{"formula": "ordered FeCuIn0.5Al0.5", "sg": "#187", "case": "at 2.5 GPa", "xc": "PBE", "lattice constant a [Å]": 4.258, "c lattice constant [Å]": 5.250, "D_calc [g/cm^3]": 7.667, "mean NN distance [Å]": 2.438, "shortest center-to-vertex distance in the In coordination polyhedron [Å]": 2.458, "longest In–neighbour distance in the first coordination sphere [Å]": 2.842}
{"formula": "WMoS2Se2", "sg": "R3m", "case": "at 3 GPa", "xc": "PBE+D3(BJ)", "lattice constant a [Å]": 3.193, "c lattice constant [Å]": 35.95, "D_calc [g/cm^3]": 7.879, "mean NN distance [Å]": 2.438, "shortest center-to-vertex distance in the Se coordination polyhedron [Å]": 2.514, "longest Se–neighbour distance in the first coordination sphere [Å]": 2.520}
{"formula": "AlTiNbO6", "sg": "P42nm", "xc": "PBEsol", "lattice constant a [Å]": 4.577, "c lattice constant [Å]": 8.840, "D_calc [g/cm^3]": 4.731, "mean NN distance [Å]": 1.923, "shortest center-to-vertex distance in the O coordination polyhedron [Å]": 1.900, "longest O–neighbour distance in the first coordination sphere [Å]": 1.995}
{"formula": "ordered CdSn0.5Ge0.5O3", "sg": "#146", "case": "at 4 GPa", "xc": "PBE", "lattice constant a [Å]": 5.435, "c lattice constant [Å]": 13.45, "D_calc [g/cm^3]": 7.412, "mean NN distance [Å]": 1.993, "shortest center-to-vertex distance in the Sn coordination polyhedron [Å]": 2.062, "longest Sn–neighbour distance in the first coordination sphere [Å]": 2.093}
{"formula": "CrVS4", "sg": "P-6m2", "case": "-1.5% biaxial strain in the (0001) plane", "xc": "PBE+D3(BJ)", "lattice constant a [Å]": 3.027, "c lattice constant [Å]": 11.76, "D_calc [g/cm^3]": 4.113, "mean NN distance [Å]": 2.298, "shortest center-to-vertex distance in the V coordination polyhedron [Å]": 2.316, "longest V–neighbour distance in the first coordination sphere [Å]": 2.316}
{"formula": "WMoGe2Si2", "sg": "Amm2", "case": "+1% biaxial strain in the (001) plane", "xc": "PBE", "lattice constant a [Å]": 4.688, "unit cell dimension b [Å]": 4.693, "c lattice constant [Å]": 8.042, "D_calc [g/cm^3]": 9.032, "mean NN distance [Å]": 2.646, "shortest center-to-vertex distance in the Mo coordination polyhedron [Å]": 2.670}
{"formula": "HSnPO3", "case": "2D slab", "xc": "PBEsol", "lattice constant a [Å]": 4.614, "separation of the outermost nuclei along the surface normal [Å]": 4.813}
{"formula": "RhPtCu6", "sg": "P-6m2", "xc": "PBEsol", "lattice constant a [Å]": 5.179, "c lattice constant [Å]": 4.197, "D_calc [g/cm^3]": 11.57, "mean NN distance [Å]": 2.558}
{"formula": "elpasolite-type Cs2AgInF6", "xc": "PBEsol", "lattice constant a [Å]": 9.012, "D_calc [g/cm^3]": 5.467, "mean NN distance [Å]": 2.345}
{"formula": "Ga5AlN6", "sg": "#8", "case": "+1.6% biaxial strain in the (001) plane", "xc": "PBEsol", "lattice constant a [Å]": 11.87, "unit cell dimension b [Å]": 3.221, "c lattice constant [Å]": 7.447, "D_calc [g/cm^3]": 5.564, "mean NN distance [Å]": 1.937, "shortest center-to-vertex distance in the Al coordination polyhedron [Å]": 1.911}
{"formula": "La2PbSnO6", "sg": "#87", "xc": "PBE", "lattice constant a [Å]": 6.111, "c lattice constant [Å]": 8.538, "D_calc [g/cm^3]": 7.288, "mean NN distance [Å]": 2.177}
{"formula": "Cs2PbF6", "sg": "#225", "case": "at 1 GPa", "xc": "r²SCAN", "lattice constant a [Å]": 9.048, "D_calc [g/cm^3]": 5.263, "mean NN distance [Å]": 2.329, "shortest center-to-vertex distance in the Pb coordination polyhedron [Å]": 2.079, "longest Pb–neighbour distance in the first coordination sphere [Å]": 2.079, "(V − V0)/V0 [%]": -5.436}
{"formula": "BiSb3SeTe5", "sg": "R3m", "xc": "PBE+D3(BJ)", "lattice constant a [Å]": 4.263, "c lattice constant [Å]": 59.26, "D_calc [g/cm^3]": 6.899, "mean NN distance [Å]": 3.009, "shortest center-to-vertex distance in the Bi coordination polyhedron [Å]": 2.896, "longest Bi–neighbour distance in the first coordination sphere [Å]": 3.212}
{"formula": "Co4Hf4Si7", "sg": "#139", "case": "+3% biaxial strain in the (001) plane", "xc": "PBE", "lattice constant a [Å]": 13.24, "c lattice constant [Å]": 4.977, "D_calc [g/cm^3]": 8.725, "mean NN distance [Å]": 2.522, "shortest center-to-vertex distance in the Si coordination polyhedron [Å]": 2.403, "longest Si–neighbour distance in the first coordination sphere [Å]": 2.892, "observed": "unstrained Co4Hf4Si7 (Co4Zr4Ge7 type, I4/mmm): a = 12.73, c = 5.02 Å"}
{"formula": "ordered Hf0.8Zr0.2N", "sg": "#166", "xc": "PBEsol", "lattice constant a [Å]": 3.180, "c lattice constant [Å]": 39.12, "D_calc [g/cm^3]": 12.73, "mean NN distance [Å]": 2.241, "shortest center-to-vertex distance in the Hf coordination polyhedron [Å]": 2.221, "longest Hf–neighbour distance in the first coordination sphere [Å]": 2.253}
{"formula": "TiBiRu2O6", "sg": "#146", "xc": "PBEsol", "lattice constant a [Å]": 5.137, "c lattice constant [Å]": 15.14, "D_calc [g/cm^3]": 7.988, "mean NN distance [Å]": 2.008, "shortest center-to-vertex distance in the Bi coordination polyhedron [Å]": 2.223, "longest Bi–neighbour distance in the first coordination sphere [Å]": 2.223}
{"formula": "Nb5VN3", "sg": "#8", "xc": "PBE", "lattice constant a [Å]": 5.236, "unit cell dimension b [Å]": 9.119, "c lattice constant [Å]": 4.928, "D_calc [g/cm^3]": 7.871, "mean NN distance [Å]": 2.105, "β (conventional cell) [degrees]": 91.42}
{"formula": "ordered Hf0.5Zr0.5Si0.75Ge0.25", "sg": "#6", "case": "+1.2% biaxial strain in the (001) plane", "xc": "PBEsol", "lattice constant a [Å]": 5.337, "unit cell dimension b [Å]": 3.791, "c lattice constant [Å]": 7.385, "D_calc [g/cm^3]": 8.296, "mean NN distance [Å]": 2.599, "shortest center-to-vertex distance in the Zr coordination polyhedron [Å]": 2.695}
{"formula": "ordered Sn0.125Si0.875C", "sg": "#156", "case": "-0.8% biaxial strain in the (0001) plane", "xc": "r²SCAN", "lattice constant a [Å]": 3.112, "c lattice constant [Å]": 20.68, "D_calc [g/cm^3]": 3.938, "mean NN distance [Å]": 1.892, "shortest center-to-vertex distance in the C coordination polyhedron [Å]": 1.842, "longest C–neighbour distance in the first coordination sphere [Å]": 2.034}
{"formula": "InGaZnO4", "sg": "#160", "case": "+1.5% uniaxial strain along [1-100]", "xc": "PBE", "lattice constant a [Å]": 3.394, "c lattice constant [Å]": 26.04, "D_calc [g/cm^3]": 6.085, "mean NN distance [Å]": 2.012, "shortest center-to-vertex distance in the Zn coordination polyhedron [Å]": 2.002, "longest Zn–neighbour distance in the first coordination sphere [Å]": 2.030, "observed": "InGaZnO4 (R-3m): density = 6.1 g/cm³ (single crystal, epitaxial film, X-ray reflectivity)"}
{"formula": "Sr2FeVO6", "sg": "#87", "xc": "PBE+U", "lattice constant a [Å]": 5.530, "c lattice constant [Å]": 7.861}
{"formula": "TiMn2", "sg": "P63/mmc", "case": "-1.5% uniaxial strain along [1-100]", "xc": "PBEsol", "lattice constant a [Å]": 4.632, "c lattice constant [Å]": 7.739, "D_calc [g/cm^3]": 7.202, "mean NN distance [Å]": 2.415, "shortest center-to-vertex distance in the Ti coordination polyhedron [Å]": 2.695, "longest Ti–neighbour distance in the first coordination sphere [Å]": 2.894, "observed": "unstrained TiMn2 (C14, P63/mmc): a = 4.832, c = 7.93 Å"}
{"formula": "ordered Zr0.75Ti0.25O2", "sg": "#121", "case": "+1% biaxial strain in the (110) plane", "xc": "PBEsol", "lattice constant a [Å]": 5.016, "c lattice constant [Å]": 10.49, "D_calc [g/cm^3]": 5.661, "mean NN distance [Å]": 1.976, "shortest center-to-vertex distance in the O coordination polyhedron [Å]": 1.844, "longest O–neighbour distance in the first coordination sphere [Å]": 2.228}
{"formula": "ZrGeTe", "sg": "#129", "xc": "PBE+D3(BJ)", "lattice constant a [Å]": 3.849, "c lattice constant [Å]": 8.493, "D_calc [g/cm^3]": 7.694, "mean NN distance [Å]": 2.841, "shortest center-to-vertex distance in the Te coordination polyhedron [Å]": 2.941, "longest Te–neighbour distance in the first coordination sphere [Å]": 3.394, "observed": "a = 3.83, c = 8.6 Å (diffraction), density = 7.66 g/cm³ (tetragonal, X-ray density)"}